Calculated properties

crystal & symmetry & system & method & remark & result & experiment \\
\hline
Pd$_6$GeSi$_2$ & P3 & Al replacing Si (site 1 of 2), substitution level 1/6 & DFT (r2SCAN) & - & density of states within about 0.4 eV of the Fermi energy 0.248 states/eV per atom & - \\
(11-20)-oriented Al$_2$InAsSb$_2$ surface & P3m1 & film thickness 6.6 Å & WC & doubtful: it includes the strain energy of another functional's geometry & surface energy σ 0.56 J m-2 & - \\
Sn$_2$SSe$_2$Te & Pm & two-dimensional (2D) nanosheet, thickness of 2 layers & r2SCAN+D3(BJ) & doubtful & E$_{vac}$ − E$_{CBM}$ 5.63 eV & - \\
AuGa & Pnma & (001) surface, 9.5 Å film & PET-OMAD-S (machine-learned potential) & - & surface energy σ 0.95 J m-2 & - \\
ferroelectric LiTaO3 & R3c & (11-20) surface, 10.4 Å film & HSE06@PBE & - & E$_{vac}$ − E$_{CBM}$ 2.54 eV & - \\
(10-10)-oriented HfN surface & P6$_3$/mmc & film thickness 5.4 Å & DFT (PBEsol) & - & density of states within about 0.2 eV of the Fermi energy 0.331 states/eV per atom & - \\
SnGeSeTe & Pm & two-dimensional (2D) nanosheet, number of layers: 1 & DFT (LDA) & doubtful & ionization potential (IP) 4.40 eV & - \\
MoSSe & P-6m2 & neutral Se-on-S antisite, 24-atom cell & optB88-vdW & - & calculated largest energy gap near the Fermi level 0.663 eV; calculated HOMO-LUMO energy gap ΔE$_{HL}$ 0.663 eV & MoSSe (P3m1): optical gap = 1.68 eV (film, 1 layer, photoluminescence) \\
ordered Sn$_{0.1}$Ge$_{0.1}$Si$_{0.8}$ & R3m & Bi replacing Sn, substitution level 1/4 & DFT (PBEsol) & doubtful: it includes the strain energy of another functional's geometry & substitution energy 0.98 eV & - \\
NiFeB$_2$ & Amm2 & neutral Fe-on-Ni antisite defect, 24 atoms/cell & DFT (PBEsol) & - & average outward breathing displacement of the defect's nearest neighbours -0.029 Å; largest displacement of a host atom 0.063 Å & - \\
ZrHfSi$_2$O$_8$ & I-4 & neutral Hf-on-Si antisite defect (site 1 of 2), 24 atoms/cell & DFT (PBE) & - & average outward breathing displacement of the defect's nearest neighbours 0.273 Å; largest displacement of a host atom 0.278 Å & - \\
Mo$_3$TiS$_8$ & P-6m2 & - & rev-vdW-DF2 & - & density of states within about 0.4 eV of the Fermi energy 0.152 states/eV per atom & - \\